We ran M08-SO on ordered Mg₀.₄Zn₀.₆S₀.₈Te₀.₂ [No. 160] and found that its theoretical smallest direct gap is 2.877 eV and its median energy of the optical transitions is 8.797 eV. When U₃O₈ [No. 63] is calculated with HSE06, the largest spin moment on one atom is 0.867 μB. When WNbCr₂N₄ [No. 156] is calculated with PET-OMat-S (machine-learned potential), the volume is 11.6 Å³ per atom. We ran r2SCAN on V₂Nb₂Ti₃N₇ [No. 160] (+2.25% isotropic strain within the (0001) plane) and found that its density of states within about 0.4 eV of the Fermi level is 0.582 states/eV per atom and its mean in-plane stress, positive in tension is 9.285 GPa. We ran PET-MAD-S 1.6 (machine-learned potential) on Zr5Bi [Cmmm] and found that its volume is 23.2 Å³ per atom. We ran PET-OMAD-S (machine-learned potential) on InCuPd₄ [No. 12] and found that its lowest optical phonon at the zone centre (negative if imaginary) is 100.5 cm⁻¹. We ran MACE-MPA-0 (machine-learned potential) on ZrCoGa5 [P4/mmm] and found that its volume is 16.1 Å³ per atom. When PbRuLaSi [No. 11] is calculated with SCAN (remark: doubtful: it includes the strain energy of another functional's geometry), the formation energy is -0.77 eV per atom. When WPbS₂Se₂ [No. 12] is calculated with r²SCAN+rVV10, the formation energy is -0.37 eV per atom. When PtEu [No. 194] is calculated with PET-OMat-S (machine-learned potential) (remark: without LO-TO splitting), the highest zone-center phonon frequency is 130 cm⁻¹. We ran HSE06 on ordered Ag₂CdSi₀.₅Ge₀.₅S₄ [No. 6] (-1% isotropic strain within the (001) plane) and found that its theoretical band gap is 2.08 eV. We ran r2SCAN on PtPdFe₂Te₈ [No. 12] (-1% isotropic strain within the (001) plane) (remark: doubtful: the run may have ended in a false, metastable or unconverged electronic or spin state) and found that its net magnetic moment is 0.22 μB per atom. When CuNiPtFe [No. 119] is calculated with MACE-MPA-0 (machine-learned potential), the volume is 12.8 Å³ per atom. We ran BEEF-vdW on MgZnO2 [Pmmn] and found that its theoretical band gap is 2.31 eV. Measurements on MgZnO2 (alloy, P63mc) find a band gap of 4.5 eV (film). When ordered TiAuAl₀.₅In₀.₅ [No. 115] is calculated with r2SCAN, the hole mass (harmonic mean over directions) is 1.334 m_e, the shear modulus (Hill average) is 54.47 GPa, the Young's modulus (Hill average) is 142.6 GPa, the elastic constant C11 is 206.0 GPa and the elastic constant C12 is 69.18 GPa. When C₉H₃F₂NO₂S [No. 15] is calculated with r²SCAN+D3(BJ), the density is 1.812 g/cm³, the mean distance to the nearest neighbour is 1.275 Å, the lattice constant a is 17.61 Å, the lattice constant b is 5.684 Å, the lattice constant c is 17.73 Å and the β of the conventional cell is 110.2 °. When La₂STeH₂ [No. 164] is calculated with HSE06, the mean electron effective mass is 0.30 electron masses. We ran LDA on La₂PbSe₃ [No. 164] and found that its density of states within about 0.2 eV of the Fermi level is 0.488 states/eV per atom. When Zn₃SeTe₂ [No. 21] (-0.75% isotropic strain within the (001) plane) is calculated with Stillinger-Weber (force field) (remark: doubtful: it relaxed to a cell whose proportions differ from the given one's by over 8%), the energy relative to the unstrained cell is 0.707 meV/atom and the mean in-plane stress, positive in tension is -0.620 GPa. We ran PBEsol on β-MoGe₂ [No. 139] (-1.5% strain applied along the [100] axis) and found that its volume is 14.7 Å³ per atom. Experiment gives unstrained MoGe2 (Pnma) a volume of 15.65 Å³/atom (diffraction). When Pt₆NiFe₅ [No. 71] is calculated with r2SCAN (remark: not the ground state), the formation energy is -0.33 eV per atom. When W₄BC [No. 13] (-0.75% isotropic strain within the (100) plane) is calculated with PBEsol, the volume is 12.5 Å³ per atom. When Fe₃B₂ [No. 127] is calculated with LDA, the density of states within about 0.2 eV of the Fermi level is 0.868 states/eV per atom, the spin polarisation near the Fermi level is -27.23 % and the largest spin moment on one atom is 1.740 μB. When AgAu₈ [No. 139] is calculated with PBEsol, the density of states within about 0.2 eV of the Fermi level is 0.270 states/eV per atom. We ran rev-vdW-DF2 on As₂SSe₂ [No. 12] and found that its theoretical smallest direct gap is 0.657 eV. We ran mBEEF on WHfO₄ [No. 109] (at the lattice parameters of IrWO₄) and found that its theoretical band gap is 0.00 eV. When Ni₂CoRu [No. 44] (+1.5% axial strain along [001] at fixed cross-section) is calculated with PBEsol, the mean distance to the nearest neighbour is 2.503 Å, the shortest distance from Co to its first shell of neighbours is 2.500 Å and the longest distance from Co to its first shell of neighbours is 2.575 Å. We ran r2SCAN on AuCu5 [Pmmn] (+1.5% uniaxial strain along [001]) and found that its lattice constant a is 3.595 Å, its lattice constant b is 7.882 Å, its lattice constant c is 5.343 Å, its density is 11.29 g/cm³, its mean distance to the nearest neighbour is 2.548 Å and its shortest distance from Au to its first shell of neighbours is 2.629 Å. We ran PET-OMat-S (machine-learned potential) on BiCuCa [No. 216] and found that its lowest optical phonon at the zone centre (negative if imaginary) is 118.4 cm⁻¹. We ran LDA on HfZr2GeS8 [C222] (remark: doubtful: it includes the strain energy of another functional's geometry) and found that its formation energy is -1.20 eV per atom. We ran MACE-MPA-0+D3(BJ) (machine-learned potential) on ordered In₀.₆Al₀.₄P₀.₂Sb₀.₈ [No. 5] and found that its volume is 29.9 Å³ per atom. When MoReS2Te2 [Cm] is calculated with r²SCAN+D3(BJ), the formation energy is -0.45 eV per atom.